First-principles data

We ran CHGNet 0.3.0 (machine-learned potential) on hexagonal HfMoN₂ in P6̄m2, hexagonal and found that its volume is 10.7 Å3/atom.
As measured, LaSi (Pnma) at ambient pressure has a volume of 25.16 Å³/atom (diffraction). We ran GGA-PBEsol on FeB-type LaSi in Pnma, orthorhombic (at a pressure of 2 GPa) and found that its volume is 24.1 Å3/atom.
When CoZn in P-6m2 (+2.25% biaxial strain in the (0001) plane, other dimensions held) is calculated with GGA-PBEsol, the magnetic moment per atom is 0.64 μB/atom.
When ScCd4 in I4/m (-3% uniaxial strain along [001], other dimensions held) is calculated with MACE-MPA-0 (machine-learned potential), the energy relative to the unstrained structure is 4.905 meV atom⁻¹ and the axial stress under uniaxial loading (tensile positive) is -2.449 GPa.
When monoclinic InGa₂Al₂Sb₅ in Cm, monoclinic is calculated with GGA-PBE, the formation enthalpy is -0.15 eV/atom.
We ran GGA-PBE on rhombohedral MgFeO₃ in R3̄, rhombohedral (ε_biax = +2% in the (0001) plane) and found that its strain perpendicular to the (0001) plane is -1.526 %.
When FeF2 (P42/mnm) is measured, the ordered moment is 4 μB (for Fe, 23 K). We ran GGA-PBE on rutile FeF₂ (remark: not the ground state) and found that its maximum site-projected spin moment is 3.577 μ_B.
We ran GGA-PBE on SnSi7 in Pm (+1.5% biaxial strain in the (100) plane) (remark: without LO-TO splitting) and found that its highest optical phonon frequency at Γ is 477 1/cm.